Task: estimate the r2SCAN result for CaCl4Cs2 (P2_1/c, No. 14) (no spin).
Answer: mean atomic volume 38 A^3/atom

Task: estimate the HSE06 result for M-type holmium tantalate.
Answer: mean atomic volume 12 A^3/atom

Task: estimate the r2SCAN+rVV10 result for KPtCu (Imma).
Answer: mean atomic volume 18 A^3/atom

Task: estimate the r2SCAN result for Al2Ga7Ta3 (C2/m, No. 12).
Answer: mean atomic volume 16 A^3/atom

Task: estimate the r2SCAN result for CoGa2NiTh (P4/nmm, No. 129).
Answer: mean atomic volume 17 A^3/atom

Q: What does r2SCAN give for Hf8N9Sc2Sn2 (R-3m, No. 166)?
A: The mean atomic volume is 13 A^3/atom.

Task: estimate the r2SCAN result for GaIn3Pd3Rh (P4/nmm, No. 129).
Answer: mean atomic volume 16 A^3/atom

Task: estimate the r2SCAN result for AsCoRh (Pnma, No. 62).
Answer: mean atomic volume 13 A^3/atom
Experiment gives it a volume of 12.99 Å³/atom (diffraction).

Task: estimate the r2SCAN result for GaScSe5Sr2 (Cmc2_1, No. 36).
Answer: mean atomic volume 26 A^3/atom

Task: estimate the r2SCAN result for Mo3O8Zr (P3m1, No. 156).
Answer: mean atomic volume 12 A^3/atom

Task: estimate the r2SCAN result for BLi2NaO3 (P2_1/m, No. 11).
Answer: mean atomic volume 10 A^3/atom
Experimentally, BLi2NaO3 (P21/c) has a volume of 9.78 Å³/atom (diffraction).

Task: estimate the r2SCAN+rVV10 result for AlBeCsSeTe2 (C222_1, No. 20).
Answer: mean atomic volume 32 A^3/atom

Q: What does r2SCAN+rVV10 give for HgMg2Te3 (Cc, No. 9)?
A: The mean atomic volume is 34 A^3/atom.

Task: estimate the r2SCANh result for Be8Ge7P16Ru (P-4, No. 81).
Answer: mean atomic volume 17 A^3/atom

Q: What does r2SCAN+rVV10 give for As3Ba4CsLi3 (P-6m2, No. 187)?
A: The mean atomic volume is 36 A^3/atom.

Task: estimate the r2SCAN result for AsGeInSi (I2_12_12_1, No. 24).
Answer: mean atomic volume 25 A^3/atom

Task: estimate the r2SCAN+rVV10 result for As5Cd6I5Si2 (C2, No. 5).
Answer: mean atomic volume 30 A^3/atom

Task: estimate the HSE06 result for AuS2Sc (R-3m, No. 166).
Answer: mean atomic volume 23 A^3/atom

Q: What does r2SCAN give for Ir3O7 (C2/c, No. 15)?
A: The mean atomic volume is 11 A^3/atom.

Q: What does PBEsol give for CN2Re7 (P-6m2, No. 187)?
A: The mean atomic volume is 12 A^3/atom.

Task: estimate the HSE06 result for yttrium scandate (P6_3cm, No. 185).
Answer: mean atomic volume 13 A^3/atom

Task: estimate the r2SCAN result for AgSe2Tm (Pnma, No. 62).
Answer: mean atomic volume 25 A^3/atom

Q: What does r2SCAN+rVV10 give for As23La24Ra (P4/nnc, No. 126)?
A: The mean atomic volume is 27 A^3/atom.

Task: estimate the r2SCAN+rVV10 result for RbSnSb (P63mc).
Answer: mean atomic volume 38 A^3/atom